monoclinic NbLiO3 (C2/m, monoclinic), -0.8% strain applied along the [100] axis | PBEsol | cell volume per atom: 12 Å3/atom [observed: unstrained NbLiO3 (R3c): volume 10.61 Å³/atom (293 K, diffraction)]
orthorhombic ordered Ta0.25Nb0.75C (Pmmm, orthorhombic) | PBEsol | cell volume per atom: 11 Å3/atom